Simulation summary

According to r2SCAN meta-GGA, a (010) slab of intermetallic LiV3Cu3 [Cmmm] has a specific surface energy of 0.98 J/m².

According to HSE06 hybrid DFT, orthorhombic perovskite VCaO3 has a formation energy of -2.90 eV atom⁻¹.

According to r2SCAN meta-GGA, Y4MgGaSi2 [I4/mcm] has an atomic volume of 23.7 Å^3/atom.

According to HSE06 hybrid DFT, vanadyl arsenate (VO(AsO4)) [P2_1/c] has a computed band gap E_g of 4.05 eV.

According to r2SCAN meta-GGA, a (102) slab of tantalum tungsten silicide (TaWSi4) [P4/mmm] has a specific surface energy of 2.34 J/m².

According to r2SCAN meta-GGA, Y6Cs2Ge5Se7 [P1] has a K_0 of 38 GPa.

At the the study of a defect in DD-RSH-CAM (with r2SCAN+rVV10's lattice and size correction) level, a H interstitial defect (H(i)) in MgBiSrSbO6 [R3] shows a ΔE_form(H_i, q = +1, E_F = E_VBM) from DD-RSH-CAM with a H2(g) reservoir of -2.21 eV.

According to r2SCAN+U, cadmium aluminum oxide (CdAlO2) [R-3m] has a magnetic moment per atom of 0.00 μB/atom.

According to r2SCAN+U, calcium nickel oxide (CaNi3O6) [R-3] has a computed band gap E_g of 1.09 eV.

According to r2SCAN meta-GGA, the (211) surface of TiGe [Pnma] has a work function of 4.11 eV.

According to r2SCAN meta-GGA, beryllium germanide (BeGe) [P2_13] has an atomic volume of 13.5 Å^3/atom.

According to DFT-LDA, intermetallic ThIr2 [Fd-3m] (compare: mixture) has a LDA equilibrium volume of 18.12 Å^3/atom and a LDA-calculated formation enthalpy ΔH_f at 0 K of -0.805 eV atom⁻¹. In the lab, ThIr2 (Fd-3m) shows a volume of 18.73 Å³/atom (diffraction) and a formation enthalpy of -234 kJ/mol (high-temperature direct synthesis calorimetry).

According to DD-r2SCANH with spin-orbit coupling, ZnBeTe2 [I-42d] has a computed band gap E_g of 2.74 eV.

At the r2SCAN meta-GGA level, Mo8B16H [R3m] (no spin) shows a computed band gap E_g of 0.00 eV.

According to a learned potential, on a structure that the potential relaxed and DFT didn't, B5CN4 [Pmma] has a volume of the MLFF-optimized structure without DFT optimization of 6.00 Å^3/atom, an E_f (MLIP energy and geometry, not DFT-relaxed) of -1.000 eV atom⁻¹ and a MLIP energy above competing phases (MLIP-relaxed structure, no DFT relaxation) of 82 meV atom⁻¹.

According to r2SCAN meta-GGA, tantalum gold carbide (Ta6Au5C4) [P-3m1] has a K_0 of 213 GPa.

At the r2SCAN+rVV10 level, ordered CuGaTe1.5Se0.5 [C2] shows a calculated density of 5.92 g cm⁻³, a formation energy ΔE_cp relative to the most competing phases of 12 meV atom⁻¹ and a cohesive energy E_c of 3.42 eV atom⁻¹.

At the HSE06 hybrid DFT level, Ba4SrH4(CN2)3 [P4/mbm] shows a computed minimum direct energy gap of 3.30 eV and a computed electronic band gap E_g with SOC included of 3.30 eV.

According to r2SCAN meta-GGA, a (11-2) slab of palladium germanide (Pd5Ge2) [C2/c] has a work function of 4.82 eV.

According to r2SCAN meta-GGA, B3C3N2 [P-6m2] has a calculated density of 2.05 g cm⁻³, a formation energy ΔE_cp relative to the most competing phases of 122 meV atom⁻¹ and a cohesive energy E_c of 6.96 eV atom⁻¹.

According to r2SCAN meta-GGA, intermetallic Nb4Ru5Sn4 [P-43m] has a K_0 of 186 GPa.

At the r2SCAN meta-GGA level, TiSiP [P4/nmm] shows a magnetic moment per atom of 0.00 μB/atom.

At the r2SCAN+rVV10 level, Cs2HgSnSe4 [P-1] shows a magnetic moment per atom of 0.00 μB/atom.

At the HSE06 hybrid DFT level, rubidium magnesium molybdenum oxide (Rb2Mg7Mo12O32) [R-3m] shows a computed band gap E_g of 0.00 eV.